Computed values

MnCaSiCO6 (R3, No. 146) | PBEsol+SOC | maximum local spin moment 4.498 Bohr magnetons | magnitude of the largest atomic orbital magnetic moment 0.000 Bohr magnetons
iron monoxide (FeO) (Cmcm, No. 63) | HSE06 | maximum local spin moment 3.600 Bohr magnetons; vs expt.: FeO (Fm-3m): ordered moment 4.03 μB (for Fe, for the composition Fe₀.₉₉O, at 8 K, by neutron diffraction, on a powder)
Mn2HgSeTe2 (Cm) | HSE06 (remark: not the ground state) | maximum local spin moment 4.621 Bohr magnetons
MoV2TiO6 (R3, No. 146) | GGA-PBEsol | maximum local spin moment 1.256 Bohr magnetons
VMgO3 (Cmcm, No. 63) | SCAN+rVV10 | maximum local spin moment 1.016 Bohr magnetons
CrSbF6 (R-3, No. 148), applied [1-100]–[0001] shear of +4.5% | AM05+U | maximum local spin moment 2.909 Bohr magnetons
CuCd2As2O8 (P-1) | PBEsol+SOC | maximum local spin moment 0.596 Bohr magnetons | magnitude of the largest atomic orbital magnetic moment 0.088 Bohr magnetons
LiFeF4 (I-4) | LAK | maximum local spin moment 4.188 Bohr magnetons
1T-NiLi2O2 | LDA | maximum local spin moment 1.502 Bohr magnetons
RuNO2F6 (Cmmm, No. 65), under an applied pressure of 6 GPa | r²SCAN+D3(BJ) | maximum local spin moment 1.799 Bohr magnetons
Sr2CrNbO6 (C2/m), +3% uniaxial strain along [010], other dimensions held | r²SCAN (remark: not the ground state) | maximum local spin moment 2.499 Bohr magnetons | E(ε) − E(0) 10.36 meV atom⁻¹ | uniaxial stress σ (positive in tension) 8.803 GPa
FeInF6 (P-1, No. 2) | MS1 | maximum local spin moment 4.301 Bohr magnetons
VH4O2Cl2 (C2/m, No. 12) | LDA+U (remark: not the ground state) | maximum local spin moment 2.176 Bohr magnetons
MnZn2CoSe4 (P-42m) | SCAN | maximum local spin moment 4.269 Bohr magnetons
YSmO2Br2 (Imma, No. 74), (001)-plane biaxial strain: +0.5% | HSE06+D3(BJ) | maximum local spin moment 4.904 Bohr magnetons
RuLaBa2O6 (R-3, No. 148), under uniaxial strain of +2% in the [11-20] direction, other dimensions fixed | HSE06 (remark: not the ground state) | maximum local spin moment 1.894 Bohr magnetons | E(ε) − E(0) 3.708 meV atom⁻¹ | uniaxial stress σ (positive in tension) 3.834 GPa; vs expt.: unstrained RuLaBa2O6 (P-1): ordered moment 1.96 μB (powder, for Ru, neutron diffraction)
Ni3Zn3Si (R-3m), on the lattice of Ni3Zn3Ga | rev-vdW-DF2 | maximum local spin moment 0.000 Bohr magnetons
CuSO4 (I-4) | vdW-DF-cx+U | maximum local spin moment 0.697 Bohr magnetons; vs expt.: CuSO4 (Pnma): ordered moment 1 μB (for Cu, roughly, by neutron diffraction)
FeInB2O6 (R-3, No. 148), -1% [11-20] uniaxial strain | TASK (remark: not the ground state) | maximum local spin moment 4.318 Bohr magnetons
NiC2N2SeS (Cm, No. 8), -1.5% [010] uniaxial strain | rVV10 | maximum local spin moment 1.303 Bohr magnetons | E(ε) − E(0) 0.436 meV atom⁻¹ | uniaxial stress σ (positive in tension) -0.558 GPa
Mo2CrNa3O6 (C2/m, No. 12) | vdW-DF-C09 (remark: not the ground state) | maximum local spin moment 2.387 Bohr magnetons
RuNaF6 (R-3, No. 148), (0001)-plane biaxial strain: -1% | r²SCANh | maximum local spin moment 2.248 Bohr magnetons
Al2NiS4 (C2/m, No. 12), at the lattice parameters of NiGa2S4 | BEEF-vdW | maximum local spin moment 1.257 Bohr magnetons
VCdMgO4 (Cm, No. 8) | mTASK | maximum local spin moment 1.175 Bohr magnetons
AlMnF5 (Immm, No. 71), (100)-plane biaxial strain: +0.8% | GGA-PBEsol | maximum local spin moment 4.291 Bohr magnetons | E(ε) − E(0) 1.109 meV atom⁻¹ | average in-plane stress (σxx + σyy)/2 (tensile > 0) 1.788 GPa; vs expt.: unstrained AlMnF5 (phase not stated): ordered moment 4.05 μB (for Mn, 1.2 K)
VZrI6 (P-31m, No. 162) | PBEsol+SOC (remark: not the ground state) | maximum local spin moment 2.382 Bohr magnetons | magnitude of the largest atomic orbital magnetic moment 0.018 Bohr magnetons
RuSrTeO6 (P312, No. 149), under an applied pressure of 5 GPa | r²SCAN+D3(BJ) | maximum local spin moment 1.284 Bohr magnetons
NbFeCoSi (F-43m) | HSE06 | maximum local spin moment 1.406 Bohr magnetons
ZnCoSr2O2Se2 (P3m1, No. 156), -0.5% [11-20] uniaxial strain | LC-ωPBE (remark: not the ground state) | maximum local spin moment 2.571 Bohr magnetons
Sc2MnS2Se2 (P1, No. 1) | r²SCAN | maximum local spin moment 4.333 Bohr magnetons
CuSrO6I (P312, No. 149), -0.75% [1-100] uniaxial strain | GGA-PBEsol | maximum local spin moment 0.918 Bohr magnetons | E(ε) − E(0) 0.313 meV atom⁻¹ | uniaxial stress σ (positive in tension) -0.982 GPa
VSrO2 (C2/m, No. 12) | rMGGAC | maximum local spin moment 2.443 Bohr magnetons